crystal & space group & measured & functional & remark & result \\
\hline
intermetallic WMn$_{2}$ & P6$_{3}$/mmc & - & DFT-r2SCAN & - & maximum magnetic moment on an individual atom 2.66 Bohr magnetons; magnetization 0.00 T; magnitude of the spin polarisation P at the Fermi energy 0.00 % \\
KBiTiVO$_{6}$ & Pma2 & - & DFT-r2SCAN & - & maximum magnetic moment on an individual atom 0.68 Bohr magnetons; magnetization 0.00 T; min(E$_{non}$-FM) − E$_{FM}$ -5 meV per magnetic atom \\
L12 Fe$_{3}$Ge & - & ordered moment = 2.2 μB (for Fe, by magnetisation measurements), saturation moment per atom = 1.65 μB (cubic L1_2 (ε1), 0 K) & DFT-r2SCAN & - & maximum magnetic moment on an individual atom 2.73 Bohr magnetons; magnetization 1.85 T; magnitude of the spin polarisation P at the Fermi energy 19 %; min(E$_{non}$-FM) − E$_{FM}$ 157 meV per magnetic atom \\
NiPt3O6 & Cmmm & - & r2SCAN+U & - & maximum magnetic moment on an individual atom 1.73 Bohr magnetons; magnetization 0.00 T; min(E$_{non}$-FM) − E$_{FM}$ -4 meV per magnetic atom \\
magnesium manganese boride MgMnB$_{4}$ & Cmmm & - & DFT-r2SCAN & - & maximum magnetic moment on an individual atom 1.71 Bohr magnetons; magnetization 0.00 T; magnitude of the spin polarisation P at the Fermi energy 0.00 %; min(E$_{non}$-FM) − E$_{FM}$ -53 meV per magnetic atom \\
intermetallic NbMnFeCo & F$\bar{4}$3m & - & DFT-r2SCAN & - & maximum magnetic moment on an individual atom 3.31 Bohr magnetons; magnetization 1.15 T; magnitude of the spin polarisation P at the Fermi energy 59 %; min(E$_{non}$-FM) − E$_{FM}$ 58 meV per magnetic atom \\
manganese vanadium nitride MnV$_{2}$N$_{3}$ & Cmcm & - & DFT-r2SCAN & - & maximum magnetic moment on an individual atom 3.18 Bohr magnetons; magnetization 0.00 T; magnitude of the spin polarisation P at the Fermi energy 0.00 %; min(E$_{non}$-FM) − E$_{FM}$ -114 meV per magnetic atom \\
ordered Ta$_{0.75}$Nb$_{0.25}$Te$_{2}$ & P$\bar{3}$m1 & - & r2SCAN+D4 & the magnetic order is undecided & maximum magnetic moment on an individual atom 0.19 Bohr magnetons; magnetization 0.01 T; magnitude of the spin polarisation P at the Fermi energy 0.00 %; min(E$_{non}$-FM) − E$_{FM}$ 0.0 meV per magnetic atom \\
thallium cadmium zinc oxide TlCdZn$_{2}$O$_{4}$ & I$\bar{4}$2m & - & DFT-r2SCAN & the magnetic order is undecided & maximum magnetic moment on an individual atom 0.06 Bohr magnetons; magnetization 0.04 T; magnitude of the spin polarisation P at the Fermi energy 59 % \\
VO2 & Pbcn & - & DFT-r2SCAN & - & maximum magnetic moment on an individual atom 1.17 Bohr magnetons; magnetization 0.40 T; magnitude of the spin polarisation P at the Fermi energy 100 %; min(E$_{non}$-FM) − E$_{FM}$ 10 meV per magnetic atom \\
scandium zirconium nitride ScZrN$_{2}$ & P6$_{3}$/mmc & - & DFT-r2SCAN & - & maximum magnetic moment on an individual atom 0.20 Bohr magnetons; magnetization 0.00 T; magnitude of the spin polarisation P at the Fermi energy 0.00 %; min(E$_{non}$-FM) − E$_{FM}$ -14 meV per magnetic atom \\
rubidium manganese oxide RbMn$_{4}$O$_{8}$ & P2$_{1}$/m & - & DFT-r2SCAN & the magnetic order is undecided & maximum magnetic moment on an individual atom 3.17 Bohr magnetons; magnetization 0.08 T; min(E$_{non}$-FM) − E$_{FM}$ -26 meV per magnetic atom \\
V$_{2}$SiTe$_{4}$ & P$\bar{1}$ & - & r2SCAN+rVV10 & - & maximum magnetic moment on an individual atom 1.25 Bohr magnetons; magnetization 0.00 T; min(E$_{non}$-FM) − E$_{FM}$ -83 meV per magnetic atom \\
sodium nickel oxide Na$_{5}$NiO$_{4}$ & Pbca & - & r2SCAN+U & - & maximum magnetic moment on an individual atom 1.90 Bohr magnetons; magnetization 0.00 T; min(E$_{non}$-FM) − E$_{FM}$ -3 meV per magnetic atom \\
intermetallic LiMnIr$_{6}$ & Pmmm & - & DFT-r2SCAN & - & maximum magnetic moment on an individual atom 3.49 Bohr magnetons; magnetization 0.00 T; magnitude of the spin polarisation P at the Fermi energy 0.00 %; min(E$_{non}$-FM) − E$_{FM}$ -110 meV per magnetic atom \\
manganese iridium selenide MnIr$_{2}$Se$_{4}$ & Fd$\bar{3}$m & - & DFT-r2SCAN & - & maximum magnetic moment on an individual atom 4.21 Bohr magnetons; magnetization 0.00 T; min(E$_{non}$-FM) − E$_{FM}$ -51 meV per magnetic atom \\
L12 Ni$_{3}$Pd & - & Ni0.75Pd0.25 (alloy, Fm-3m): saturation moment per atom = 0.59 μB & DFT-r2SCAN & - & maximum magnetic moment on an individual atom 0.88 Bohr magnetons; magnetization 0.67 T; magnitude of the spin polarisation P at the Fermi energy 78 %; min(E$_{non}$-FM) − E$_{FM}$ 89 meV per magnetic atom \\
titanium ruthenium oxide TiRuO$_{4}$ & Cmmm & - & DFT-r2SCAN & - & maximum magnetic moment on an individual atom 1.05 Bohr magnetons; magnetization 0.00 T; magnitude of the spin polarisation P at the Fermi energy 0.00 %; min(E$_{non}$-FM) − E$_{FM}$ -84 meV per magnetic atom \\
intermetallic Lu$_{5}$Zr$_{3}$Co$_{16}$ & P3m1 & - & DFT-r2SCAN & - & maximum magnetic moment on an individual atom 1.69 Bohr magnetons; magnetization 0.63 T; magnitude of the spin polarisation P at the Fermi energy 33 %; min(E$_{non}$-FM) − E$_{FM}$ 10 meV per magnetic atom \\
titanium niobium tin telluride TiNb$_{5}$SnTe & Fmmm & - & r2SCAN+rVV10 & the magnetic order is undecided & maximum magnetic moment on an individual atom 0.19 Bohr magnetons; magnetization 0.00 T; magnitude of the spin polarisation P at the Fermi energy 0.00 %; min(E$_{non}$-FM) − E$_{FM}$ -1 meV per magnetic atom \\
Sr2Ru3O8 & C2/m & - & DFT-r2SCAN & - & maximum magnetic moment on an individual atom 1.06 Bohr magnetons; magnetization 0.00 T; min(E$_{non}$-FM) − E$_{FM}$ -75 meV per magnetic atom \\
vanadium silicide V$_{6}$Si$_{5}$ & Ibam & - & DFT-r2SCAN & - & maximum magnetic moment on an individual atom 0.90 Bohr magnetons; magnetization 0.11 T; magnitude of the spin polarisation P at the Fermi energy 17 %; min(E$_{non}$-FM) − E$_{FM}$ 10 meV per magnetic atom \\
iron aluminum boride Fe$_{3}$Al$_{2}$B$_{2}$ & Cmmm & - & DFT-r2SCAN & the magnetic order is undecided & maximum magnetic moment on an individual atom 1.78 Bohr magnetons; magnetization 0.00 T; magnitude of the spin polarisation P at the Fermi energy 0.00 %; min(E$_{non}$-FM) − E$_{FM}$ -1 meV per magnetic atom \\
K2N & Fmmm & - & optB86b-vdW & the magnetic order is undecided & maximum magnetic moment on an individual atom 0.13 Bohr magnetons; magnetization 0.04 T; magnitude of the spin polarisation P at the Fermi energy 10 % \\
intermetallic CoPt$_{2}$ & P$\bar{3}$m1 & - & DFT-r2SCAN & - & maximum magnetic moment on an individual atom 2.19 Bohr magnetons; magnetization 0.00 T; magnitude of the spin polarisation P at the Fermi energy 0.00 %; min(E$_{non}$-FM) − E$_{FM}$ -21 meV per magnetic atom \\
intermetallic HfCo$_{7}$ & P4/mmm & HfCo7 (orthorhombic): saturation magnetisation = 1.08 T & DFT-r2SCAN & - & maximum magnetic moment on an individual atom 2.06 Bohr magnetons; magnetization 1.29 T; magnitude of the spin polarisation P at the Fermi energy 80 %; min(E$_{non}$-FM) − E$_{FM}$ 38 meV per magnetic atom \\
TbNi4Au & F-43m, no. 216 & - & DFT-r2SCAN & 4f moments left out & maximum magnetic moment on an individual atom 0.41 Bohr magnetons; magnetization 0.19 T; magnitude of the spin polarisation P at the Fermi energy 71 %; min(E$_{non}$-FM) − E$_{FM}$ 5 meV per magnetic atom \\
CoFe3(PO4)4 & Pm & - & r2SCAN+U & - & maximum magnetic moment on an individual atom 3.98 Bohr magnetons; magnetization 0.04 T; min(E$_{non}$-FM) − E$_{FM}$ -51 meV per magnetic atom \\
silver palladium chromium oxide AgPdCrO$_{4}$ & P4$_{1}$22 & - & r2SCAN+U & - & maximum magnetic moment on an individual atom 2.42 Bohr magnetons; magnetization 0.00 T; min(E$_{non}$-FM) − E$_{FM}$ -3 meV per magnetic atom \\
WO$_{2}$F & C2/c & - & r2SCAN+U & - & maximum magnetic moment on an individual atom 0.45 Bohr magnetons; magnetization 0.00 T; min(E$_{non}$-FM) − E$_{FM}$ -17 meV per magnetic atom \\
potassium mercury zinc fluoride KHgZnF$_{6}$ & F$\bar{4}$3m & - & DFT-r2SCAN & the magnetic order is undecided & maximum magnetic moment on an individual atom 0.06 Bohr magnetons; magnetization 0.02 T; magnitude of the spin polarisation P at the Fermi energy 1 %; min(E$_{non}$-FM) − E$_{FM}$ 2 meV per magnetic atom \\
intermetallic Mn$_{5}$Sn$_{7}$ & I4mm & - & DFT-r2SCAN & the magnetic order is undecided & maximum magnetic moment on an individual atom 3.65 Bohr magnetons; magnetization 0.50 T; magnitude of the spin polarisation P at the Fermi energy 17 %; min(E$_{non}$-FM) − E$_{FM}$ -59 meV per magnetic atom \\